Calculated properties

Crystal	Space group	System	Functional	Remark	Calculated VBM–CBM gap [eV]	experiment
zincblende magnesia	-	-	DFT-PBE	-	3.48	MgO (Fm-3m): band gap = 7.8 eV
orthorhombic BAl$_{2}$As$_{2}$Sb	Imm2	(100) facet, 5.8 Å thick film	DFT (LDA)	doubtful: the gap is so narrow that the bands may be crossed or inverted	0.04	-
tetragonal Zr$_{2}$ScC$_{3}$	I4/mmm	-	DFT-PBE	-	0.00	-
orthorhombic FeRuCTe	Pmn2$_{1}$	-	PBE+D3(BJ)	-	0.00	-
Mo$_{4}$SeS$_{3}$Te$_{4}$	-	atomically thin sheet	PBE+SOC	-	1.04	-
trigonal magnesium germanium nitride	P3m1	(11$\bar{2}$0) facet, 8.1 Å thick film	HSE06@PBE	-	1.86	MgGeN2 (Pna21): band gap = 4.28 eV (film, optical transmittance)
monoclinic In$_{5}$AlP$_{2}$As$_{3}$Sb	Cm	-	B3LYP	-	0.81	-
zinc-blende MgSe	F-43m	(110) surface, 6.3 Å film	PBEsol+D3	-	2.61	bulk MgSe (zinc blende, F-43m): band gap = 4.05 eV (300 K)
clinoenstatite-type magnesium metagermanate	-	(001) facet, 10.2 Å thick film	PBE+D3	-	2.66	bulk MgGeO3 (Pbca): optical gap = 5.68 eV (polycrystal, 295 K, diffuse reflectance)
tetragonal RuHfSr$_{2}$O$_{6}$	P4/mmm	-	DFT-PBE	-	0.00	-
Ba2TiSnO6	Fm-3m	-	GW (G0W0 from PBE)	-	4.27	-
beta-YDS	C2/m	(110) facet, 16.1 Å thick film	HSE06@PBE	-	5.97	-